DFT results

Formula & Symmetry & Case & expt. & Theory & Result \\
\hline
TaSe5 & Cmcm & at 1.5 GPa & - & r2SCAN+D3(BJ) & lattice constant a 3.491 Å; lattice constant b 13.06 Å; lattice constant c 12.42 Å; density 6.751 g/cm³; mean distance to the nearest neighbour 2.515 Å; shortest distance from Se to its first shell of neighbours 2.337 Å \\
AlCd2 & No. 71 & - & - & DFT-PBEsol & lattice constant a 2.950 Å; lattice constant b 4.229 Å; lattice constant c 9.554 Å; density 7.017 g/cm³; mean distance to the nearest neighbour 2.950 Å \\
NiPd4Fe4 & No. 139 & - & - & DFT-PBEsol & lattice constant a 8.028 Å; lattice constant c 3.610 Å; density 10.10 g/cm³; mean distance to the nearest neighbour 2.587 Å \\
Y2LaCaTe4 & No. 10 & +1.6% uniaxial strain along [001] & - & DFT-r2SCAN & lattice constant a 7.657 Å; lattice constant b 4.407 Å; lattice constant c 7.852 Å; density 5.750 g/cm³; mean distance to the nearest neighbour 3.117 Å; shortest distance from Y to its first shell of neighbours 3.079 Å \\
Ga3B3As4Bi2 & P3m1 & - & - & DFT-r2SCAN & lattice constant a 3.870 Å; lattice constant c 19.07 Å; density 6.441 g/cm³; mean distance to the nearest neighbour 2.273 Å; shortest distance from Ga to its first shell of neighbours 2.403 Å \\
Co8Fe & No. 139 & -1% uniaxial strain along [110] & - & DFT-PBEsol & lattice constant a 7.359 Å; lattice constant c 3.487 Å; density 9.275 g/cm³; mean distance to the nearest neighbour 2.426 Å; shortest distance from Co to its first shell of neighbours 2.416 Å; longest distance from Co to its first shell of neighbours 2.486 Å \\
MoW5N6 & No. 156 & -1% biaxial strain in the (0001) plane & - & DFT-r2SCAN & lattice constant a 2.877 Å; lattice constant c 19.31 Å; density 13.19 g/cm³; mean distance to the nearest neighbour 1.994 Å; shortest distance from N to its first shell of neighbours 1.977 Å; longest distance from N to its first shell of neighbours 2.070 Å \\
MoNb7 & No. 123 & -0.75% biaxial strain in the (110) plane & - & DFT-r2SCAN & lattice constant a 3.280 Å; lattice constant c 13.07 Å; density 8.814 g/cm³; mean distance to the nearest neighbour 2.803 Å; shortest distance from Nb to its first shell of neighbours 2.778 Å; longest distance from Nb to its first shell of neighbours 3.318 Å \\
GaZr6Si & No. 187 & - & - & DFT-r2SCAN & lattice constant a 6.118 Å; lattice constant c 5.002 Å; density 6.607 g/cm³; mean distance to the nearest neighbour 2.977 Å \\
Cd6S2Se3Te & No. 8 & - & - & DFT-HSE06 & lattice constant a 16.01 Å; lattice constant b 4.335 Å; lattice constant c 10.32 Å; density 5.306 g/cm³; mean distance to the nearest neighbour 2.612 Å; β of the conventional cell 105.4 ° \\
ilmenite NbLiO3 & - & - & a = 5.212, c = 14.356 Å (diffraction); NbLiO3 (R3c): density = 4.7 g/cm³ (single crystal, Li-deficient) & DFT-HSE06 & lattice constant a 5.195 Å; lattice constant c 14.28 Å; density 4.415 g/cm³; mean distance to the nearest neighbour 1.931 Å; shortest distance from Nb to its first shell of neighbours 1.875 Å; longest distance from Nb to its first shell of neighbours 2.117 Å \\
Hf2Ge & No. 140 & - & a = 6.595 Å (polycrystal, powder X-ray diffraction) & DFT-r2SCAN & lattice constant a 6.596 Å; lattice constant c 5.294 Å; density 12.39 g/cm³; mean distance to the nearest neighbour 2.764 Å; shortest distance from Hf to its first shell of neighbours 2.823 Å; longest distance from Hf to its first shell of neighbours 3.526 Å \\
CoPuC2 & No. 38 & +2.25% biaxial strain in the (001) plane & - & DFT-PBEsol & lattice constant a 3.638 Å; lattice constant b 4.589 Å; lattice constant c 5.750 Å; density 11.31 g/cm³; mean distance to the nearest neighbour 1.838 Å; shortest distance from Pu to its first shell of neighbours 2.610 Å \\
ZnBaSb2 & No. 129 & +1.6% biaxial strain in the (001) plane & unstrained ZnBaSb2 (SrZnBi2 type, I4/mmm): density = 6.12 g/cm³ (single crystal, X-ray density, X-ray diffraction) & DFT-r2SCAN & lattice constant a 4.541 Å; lattice constant c 12.01 Å; density 5.984 g/cm³; mean distance to the nearest neighbour 3.082 Å; shortest distance from Ba to its first shell of neighbours 3.583 Å; longest distance from Ba to its first shell of neighbours 3.900 Å \\
NiCo6Ge4 & No. 156 & - & - & DFT-PBEsol & lattice constant a 3.917 Å; lattice constant c 9.790 Å; density 8.970 g/cm³; mean distance to the nearest neighbour 2.322 Å \\
PdSiSe3 & No. 12 & +1% uniaxial strain along [100] & - & r2SCAN+rVV10 & lattice constant a 14.77 Å; lattice constant b 3.581 Å; lattice constant c 9.455 Å; density 5.129 g/cm³; mean distance to the nearest neighbour 2.323 Å; shortest distance from Si to its first shell of neighbours 2.286 Å \\
C8H7BrO2Ru & No. 2 & - & a = 6.108, b = 6.854, c = 11.658 Å (single crystal, 150 K, single-crystal X-ray diffraction, on the paper's own axes) & r2SCAN+D3(BJ) & lattice constant a 6.740 Å; lattice constant b 7.477 Å; lattice constant c 9.596 Å; density 2.332 g/cm³; mean distance to the nearest neighbour 1.232 Å \\
Au2Ag6Sb & Immm & - & - & DFT-r2SCAN & lattice constant a 3.028 Å; lattice constant b 8.771 Å; lattice constant c 12.42 Å; density 11.71 g/cm³; mean distance to the nearest neighbour 2.865 Å \\
In2Al5Sb6As & R3m & -3% biaxial strain in the (0001) plane & - & DFT-HSE06 & lattice constant a 4.257 Å; lattice constant c 76.71 Å; density 4.841 g/cm³; mean distance to the nearest neighbour 2.631 Å; shortest distance from As to its first shell of neighbours 2.558 Å; longest distance from As to its first shell of neighbours 2.640 Å \\
wurtzite-derived Mg2PN3 & - & -0.75% uniaxial strain along [001] & Mg2PN3 (Cmc21): a = 9.705 Å (powder X-ray diffraction, on the paper's own axes) & DFT-HSE06 & lattice constant a 9.716 Å; lattice constant b 5.655 Å; lattice constant c 4.657 Å; density 3.156 g/cm³; mean distance to the nearest neighbour 1.775 Å; shortest distance from Mg to its first shell of neighbours 2.071 Å \\
Hf2SrPbO6 & No. 123 & at 6 GPa & - & DFT-r2SCAN & lattice constant a 4.069 Å; lattice constant c 8.142 Å; density 9.211 g/cm³; mean distance to the nearest neighbour 2.199 Å; mean distance from the Hf site to its 6 nearest neighbours 2.035 Å \\
C4H12Si & No. 62 & at 6 GPa & C4H12Si (Pnma): a = 13.131, b = 8.198, c = 6.329 Å (single crystal, 100 K, single-crystal X-ray diffraction, on the paper's own axes) & HSE06+D3 & lattice constant a 11.71 Å; lattice constant b 7.025 Å; lattice constant c 5.657 Å; density 1.260 g/cm³; mean distance to the nearest neighbour 1.130 Å; shortest distance from C to its first shell of neighbours 1.083 Å \\
Al2Sr3Ge2 & No. 71 & -2.25% biaxial strain in the (100) plane & - & DFT-r2SCAN & lattice constant a 4.268 Å; lattice constant b 4.761 Å; lattice constant c 18.79 Å; density 4.018 g/cm³; mean distance to the nearest neighbour 2.867 Å; shortest distance from Sr to its first shell of neighbours 3.264 Å \\
PtBa2O2F2 & No. 139 & -3.6% biaxial strain in the (110) plane & - & DFT-r2SCAN & lattice constant a 4.139 Å; lattice constant c 13.64 Å; density 7.686 g/cm³; mean distance to the nearest neighbour 2.365 Å; shortest distance from Ba to its first shell of neighbours 2.587 Å; longest distance from Ba to its first shell of neighbours 2.782 Å \\